Calculated properties

DFT-HSE06 run on La4RhO7 (C2/m) finished: calculated band gap = 0.74 eV
Boltzmann equation in r2SCAN+U run on zircon gadolinium orthovanadate (remark: without scattering by spins) finished: ratio of the lattice thermal conductivity in r2SCAN+U at 300 K in the best direction to that in the worst = 1.24, lattice thermal conductivity in r2SCAN+U at 300 K in the worst direction = 7.48 W/(m K), mean lattice thermal conductivity at 300 K by the Boltzmann equation in r2SCAN+U = 8.08 W/(m K); vs experimental value: thermal conductivity 9.63 W/(m K) (zircon, single crystal, along a, 300 K, 1.3 at% Nd)
r2SCAN+rVV10 run on I7 Nb3 Te1 (P3m1) finished: volume = 32.2 Å³/atom
DFT-HSE06 run on Cd3 Mg1 Se4 (P-43m) finished: net magnetic moment = 0.00 μB/atom
HSE06+D3 run on BiTeCl (P63mc) finished: calculated band gap = 1.71 eV; vs experimental value: band gap 0.7 eV (polar hexagonal layered, optical spectroscopy)
DFT-r2SCAN run on Pd3 Te4 (C2/m) finished: shear modulus = 24 GPa, Young's modulus = 66 GPa
strained cells' levels (r2SCAN, without spin-orbit coupling) run on Bi2 Ca1 Te4 (R-3m) finished: holes' deformation potential = 3.8 eV
DFT-HSE06 run on As1 In1 Te3 (C2/m) finished: calculated band gap = 0.30 eV
DFT-r2SCAN run on Cd7 Li1 (Fm-3m) finished: phonon-limited resistivity at 300 K along the best direction in r2SCAN, with any correction for spin-orbit coupling = 10.51 μΩ cm
DFT-r2SCAN run on B1 Ir1 Ni1 (P21/m) finished: spin polarisation of the current, negative for the minority spin = 0.00 %, lowest plasma frequency of any direction = 4.25 eV, highest plasma frequency of any direction = 6.82 eV, resistivity times mean free path = 8.2 10⁻¹⁶ Ω m², resistivity times mean free path, along the best axis = 6.1 10⁻¹⁶ Ω m², resistivity times mean free path, along the worst axis = 12.3 10⁻¹⁶ Ω m²
DFT-HSE06 run on olivine cadmium orthogermanate finished: calculated band gap = 2.84 eV; vs experimental value: band gap 3.15 eV (indirect)
Boltzmann equation in r2SCAN run on wollastonite-2M (monocalcium silicate) finished: share of the lattice thermal conductivity that is tunnelling between modes at 300 K by the Boltzmann equation in r2SCAN = 16.95 %, lattice thermal conductivity in r2SCAN at 300 K in the worst direction = 3.37 W/(m K), mean width of the phonons, as a share of their frequency, at 300 K by the Boltzmann equation in r2SCAN = 1.98 %